Simulation summary

With GW (G₀W₀@PBE), we obtain for rutile GeO2 (P42/mnm) a calculated bandgap of 3.6 eV. When it is measured, the optical gap is 5.35 eV (rutile, direct-allowed transition).

Calculations on sphalerite zinc telluride (P = 1 GPa) with HSE06@PBE yield a calculated bandgap of 2.3 eV. Experiment gives ZnTe (zincblende, F-43m) at ambient pressure a band gap of 2.3 eV.

With HSE06@PBE, we obtain for zinc-blende boron nitride (P = 20 GPa) a calculated bandgap of 5.9 eV. In the lab, BN (cubic, F-43m) at ambient pressure shows a band gap of 6.4 eV.

Calculations on MgIn2S4 (Fd-3m) with PBEsol yield a calculated bandgap of 1.7 eV.

With GW (G₀W₀@PBEsol), we obtain for PbF2 (lead(II) fluoride) (No. 225) a calculated bandgap of 6.3 eV. In experiments on it, the band gap is 5.0 eV (cubic).

With r2SCAN, we obtain for löllingite-type ruthenium diarsenide a calculated bandgap of 0.6 eV. When it is measured, the band gap is 0.69 eV (powder, temperature-dependent resistivity).

With GW (G₀W₀@PBE), we obtain for marcasite-type FeSe2 (Pnnm) (at 2 GPa) a calculated bandgap of 0.7 eV. Experimentally, FeSe2 (Pnnm) at ambient pressure has a band gap of 0.9 eV.

Calculations on Na2Te (sodium telluride) (No. 225) (under uniaxial strain of -1% in the [001] direction) with LDA yield a calculated bandgap of 1.9 eV.

With LDA (VWN), we obtain for B1 zinc oxide a calculated bandgap of 0.9 eV. Experiment gives ZnO (wurtzite, P63mc) a band gap of 3.37 eV.

With rev-vdW-DF2, we obtain for hexagonal graphite (carbon) (under +1.5% shear between [1-100] and [11-20]) a calculated bandgap of 0.0 eV. In the lab, unstrained C (graphite, P63/mmc) shows a band gap of 0.0 eV (0 K).

With PBEsol, we obtain for LaAuGa (No. 194) a calculated bandgap of 0.0 eV.

Calculations on stishovite (silica) (under uniaxial strain of +2% in the [110] direction, other dimensions fixed) with HSE06@PBE yield a calculated bandgap of 7.2 eV. As measured, unstrained SiO2 (P42/mnm) has an optical gap of 8.75 eV (single crystal, 290 K, optical absorption threshold).